How well do first-principles methods describe Pr3GeO5(PO4) (P21/c)?

Volume
- calculated, DFT-r2SCAN: 13.94 Å³/atom
- expt.: 13.76 Å³/atom (diffraction)